Simulation summary

r²SCAN predicts that Ba4AgAuO6 [Cmcm] (at 5 GPa) has an a of 13.16 angstrom, a lattice parameter b of 5.671 angstrom, a lattice parameter c of 11.12 angstrom, a volumetric mass density of 7.599 g/cm^3, a mean nearest-neighbour distance of 2.225 angstrom and a minimum distance from O to its nearest neighbors of 1.997 angstrom. Experiment gives Ba4AgAuO6 (Cmcm) a = 13.275, b = 5.782, c = 11.396 Å (diffraction, on the paper's own axes).
HSE06+D3 predicts that the zirconium titanium sulfide ZrTiS₄ [P2/m, monoclinic] has an a of 5.902 angstrom, a lattice parameter b of 3.529 angstrom, a lattice parameter c of 6.116 angstrom, a volumetric mass density of 3.484 g/cm^3, a mean nearest-neighbour distance of 2.447 angstrom and a lattice angle β of the conventional cell of 90.08 °.
r²SCAN predicts that the cesium lanthanum tin oxide CsLaSn₂O₆ [P4/mmm, tetragonal] (-0.5% uniaxial strain along [001]) has an a of 4.128 angstrom, a lattice parameter c of 8.181 angstrom, a volumetric mass density of 7.208 g/cm^3, a mean nearest-neighbour distance of 2.214 angstrom, a minimum distance from Sn to its nearest neighbors of 2.042 angstrom and a distance from Sn to its farthest first-shell neighbor of 2.088 angstrom.
r²SCAN predicts that Co4PtAl5 [P4/mmm] (+0.8% biaxial strain in the (001) plane) has an a of 2.827 angstrom, a lattice parameter c of 14.97 angstrom, a volumetric mass density of 7.852 g/cm^3, a mean nearest-neighbour distance of 2.477 angstrom, a minimum distance from Pt to its nearest neighbors of 2.677 angstrom and a distance from Pt to its farthest first-shell neighbor of 2.827 angstrom.
HSE06+D3 predicts that Ga8TeSe4S3 [P3m1] (at 4 GPa) has an a of 3.661 angstrom, a lattice parameter c of 30.34 angstrom, a volumetric mass density of 5.175 g/cm^3, a mean nearest-neighbour distance of 2.394 angstrom, a minimum distance from S to its nearest neighbors of 2.341 angstrom and a distance from S to its farthest first-shell neighbor of 2.342 angstrom.
r²SCAN predicts that Rb₃SbBr₆ [Fm3̄m, cubic] (at 1.5 GPa) has an a of 11.65 angstrom, a volumetric mass density of 3.604 g/cm^3, a mean nearest-neighbour distance of 3.056 angstrom, a minimum distance from Br to its nearest neighbors of 2.748 angstrom, a distance from Br to its farthest first-shell neighbor of 2.748 angstrom and a dilatation ΔV/V of -8.030 %.
r²SCAN predicts that Ta₂TiSi₂C₅ [P3m1, trigonal] (at 10 GPa) has an a of 3.186 angstrom, a lattice parameter c of 13.48 angstrom, a volumetric mass density of 7.369 g/cm^3, a mean nearest-neighbour distance of 1.949 angstrom, a minimum distance from Ta to its nearest neighbors of 2.016 angstrom and a distance from Ta to its farthest first-shell neighbor of 2.064 angstrom.
r²SCAN predicts that the Co-Pt-Pd compound CoPt₂Pd₅ [I4/mmm, tetragonal] (spins ferromagnetic) has an a of 3.869 angstrom, a lattice parameter c of 15.70 angstrom, a volumetric mass density of 13.87 g/cm^3 and a mean nearest-neighbour distance of 2.714 angstrom.
PBEsol gives BaMg₄GeSi₂ [P4/mmm, tetragonal] an a of 4.590 angstrom, a lattice parameter c of 8.553 angstrom, a volumetric mass density of 3.348 g/cm^3 and a mean nearest-neighbour distance of 2.754 angstrom.
r²SCAN predicts that Ga₇P₂AsSb₄ [R3m, rhombohedral] has an a of 4.160 angstrom, a lattice parameter c of 71.35 angstrom, a volumetric mass density of 5.180 g/cm^3 and a mean nearest-neighbour distance of 2.486 angstrom.
r²SCAN predicts that MgGa [C2/m] (+1.6% uniaxial strain along [001]) (remark: doubtful: the cells may differ in a second way, such as a distortion that only some of them made, so their differences needn't come from the stated change) has an a of 10.46 angstrom, a lattice parameter b of 3.085 angstrom, a volumetric mass density of 4.128 g/cm^3, a mean nearest-neighbour distance of 2.852 angstrom, a minimum distance from Mg to its nearest neighbors of 2.887 angstrom and a distance from Mg to its farthest first-shell neighbor of 3.351 angstrom.
r²SCAN predicts that AlSb [R-3m] has an a of 3.253 angstrom, a lattice parameter c of 14.79 angstrom, a volumetric mass density of 5.470 g/cm^3, a mean nearest-neighbour distance of 3.098 angstrom, a minimum distance from Al to its nearest neighbors of 3.098 angstrom and a distance from Al to its farthest first-shell neighbor of 3.253 angstrom. Experimentally, AlSb (F-43m) has a density of 4.3 g/cm³.
r²SCAN gives A15 Ta₃Sn an a of 5.293 angstrom, a volumetric mass density of 14.81 g/cm^3 and a mean nearest-neighbour distance of 2.725 angstrom. In experiments on it, a = 5.278 Å (X-ray diffraction).
r²SCAN predicts that the Pt-In compound Pt₂In [P6₃/mmc, hexagonal] (at 15 GPa) has an a of 4.456 angstrom, a lattice parameter c of 5.518 angstrom, a volumetric mass density of 17.67 g/cm^3, a mean nearest-neighbour distance of 2.635 angstrom and a d_min(Pt–any atom) of 2.573 angstrom.
PBEsol predicts that Ni7Sn [P-6m2] has an a of 5.071 angstrom, a lattice parameter c of 4.114 angstrom, a volumetric mass density of 9.601 g/cm^3 and a mean nearest-neighbour distance of 2.473 angstrom.
HSE06+D3 predicts that IBr₃ [P1̄, triclinic] (at 4 GPa) has an a of 5.366 angstrom, a lattice parameter b of 5.718 angstrom, a lattice parameter c of 8.321 angstrom, a volumetric mass density of 5.234 g/cm^3, a mean nearest-neighbour distance of 2.580 angstrom and a minimum distance from I to its nearest neighbors of 2.490 angstrom.